CHGNet 0.3.0 (machine-learned potential) predicts that boron subphosphide (B6P) (space group R-3m) (+2% equibiaxial strain in (10-10)) has an average volume per atom of 9.0 Å3/atom.
MACE-MPA-0 (machine-learned potential) gives Ga7AlN8 (space group P3m1) (+1% biaxial strain in the (0001) plane) an average volume per atom of 11.8 Å3/atom.
rVV10 predicts that Mo2W2Se7Te (space group Cm) (+0.75% equibiaxial strain in (100)) has an average volume per atom of 22.3 Å3/atom.
PBE predicts that strontium dichloride (SrCl2) (space group P42/mnm) has an average volume per atom of 34.3 Å3/atom. In the lab, SrCl2 (Fm-3m) shows a volume of 28.23 Å³/atom (diffraction).
r2SCAN predicts that aluminium arsenide (AlAs) has an average volume per atom of 22.9 Å3/atom. As measured, AlAs (F-43m) has a volume of 22.67 Å³/atom (diffraction).
r2SCAN gives ZrTiInC (space group P-6m2) an average volume per atom of 16.8 Å3/atom.
PET-OMAD-S (machine-learned potential) predicts that SnIn3Au2 (space group R3m) (uniaxial strain ε = +1% along [1-100]) has an average volume per atom of 23.7 Å3/atom.
SevenNet-l3i5 (machine-learned potential) predicts that Ag2Cu2PF (space group P4mm) (at 20 GPa) has an average volume per atom of 12.6 Å3/atom.
PBEsol predicts that GaInSc2O6 (space group R3) (uniaxial strain ε = +3% along [1-100]) has an average volume per atom of 11.5 Å3/atom.
rev-vdW-DF2 predicts that SnMgSSe (space group P-6m2) (pressurized to 1.5 GPa) has an average volume per atom of 29.1 Å3/atom.
rev-vdW-DF2 predicts that W2Re2SeTe7 (space group P3m1) has an average volume per atom of 24.8 Å3/atom.
PBEsol gives layered LiNiO2 (space group R-3m) (+1.2% biaxial strain in the (0001) plane) an average volume per atom of 8.4 Å3/atom.
r2SCAN+D3(BJ) predicts that indium(I) oxide (In2O) (space group Pn-3m) has an average volume per atom of 20.9 Å3/atom.
PBE predicts that Mn2BiScO6 (space group R3) has an average volume per atom of 11.9 Å3/atom.
GFN1-xTB (tight binding) gives Ti5HfN6 (space group C2/m) an average volume per atom of 9.3 Å3/atom.
MACE-MPA-0 (machine-learned potential) gives Ni9Fe2Mn (space group P4/mmm) (-1% equibiaxial strain in (001)) an average volume per atom of 11.1 Å3/atom.